Simulation summary

| Crystal | Symmetry | measured | Method | Volume per atom [Å³/atom] |
|---|---|---|---|---|
| Sr2Br3F13 | P-1 | - | PBE0 | 20.4 |
| SrLaZnTl | F-43m | - | r2SCAN meta-GGA | 30.2 |
| In2S3 | P63mc | In2S3 (R-3c): volume 21.83 Å³/atom (diffraction) | r²SCAN+rVV10 | 22.5 |
| KCu6Se2 | P4/mmm | - | r2SCAN meta-GGA | 16.9 |